First-principles data

When HfZrS4 [P-1, #2] is calculated with r2SCAN+D3(BJ), the theoretical energy gap is 1.23 eV.
We ran HSE06@PBE on K2PtCl4 [P4/mmm, #123] and found that its theoretical energy gap is 3.38 eV.
We ran HSE03 on In4SeS3 [Pm, #6] (remark: doubtful: the k-points may have missed a band edge, or a crossing of bands) and found that its theoretical energy gap is 1.37 eV.
When CsBiF4 [R-3m, #166] (+1.5% shear, axes [0001] and [1-100]) is calculated with r2SCAN, the theoretical energy gap is 5.14 eV.
We ran PBEsol on ZnB2CSi [Pmn21, #31] (under 6 GPa pressure) and found that its theoretical energy gap is 0.00 eV.
When GaVGe2 [R3m, #160] (lattice fixed to that of InVGe2) is calculated with LDA, the theoretical energy gap is 0.00 eV.
We ran PBE on GeSn3Si2N8 [C2, #5] (biaxial ε∥ = +1.5%, (001) plane) and found that its theoretical energy gap is 1.06 eV.
When SnMgO2 [P4mm, #99] (under 4 GPa pressure) is calculated with PBE0@PBE, the theoretical energy gap is 2.22 eV.
When Ba2AlNbO6 [Fm-3m, #225] is calculated with GW (G0W0 from PBE), the theoretical energy gap is 4.58 eV.
We ran PBE on ZrTi3Si4 [Pm, #6] (+3.6% shear, axes [100] and [010]) and found that its theoretical energy gap is 0.00 eV.
We ran PBE on Pt4GeSi3 [Pm, #6] (+0.5% [010] uniaxial strain) and found that its theoretical energy gap is 0.00 eV.
When WSSe (P3m1) is measured, the optical gap is 1.9 eV (film, 1 layer, 0 K, photoluminescence). When 2H-WSSe (biaxial ε∥ = +2%, (0001) plane) is calculated with r2SCAN+D3(BJ), the theoretical energy gap is 0.86 eV.